- alpha-O3SiSr: r2SCAN, of the electrons alone, at long wavelengths birefringence 0.036, refractive index 1.623; vs expt.: refractive index = 1.596 (at 656 nm, least principal value, immersion method)
- CoGaMn (I4mm), j: 0.3, double counting: fixed, bands: r2scan, kelvin: 600: r2SCAN+DMFT at 600 K with J = 0.3 eV and a fixed double counting (remark: with mostly assumed scattering) paramagnet's electronic thermal conductivity at 600 K by DMFT 20.8 W/(m K)
- CrIn3O6 (R-3): Boltzmann equation in r2SCAN+U share of the lattice thermal conductivity that is tunnelling between modes at 300 K by the Boltzmann equation in r2SCAN+U 2.97 %, mean width of the phonons, as a share of their frequency, at 300 K by the Boltzmann equation in r2SCAN+U 1.40 %
- HfN4Zr2 (Cmcm): r2SCAN volume 12.2 Å³/atom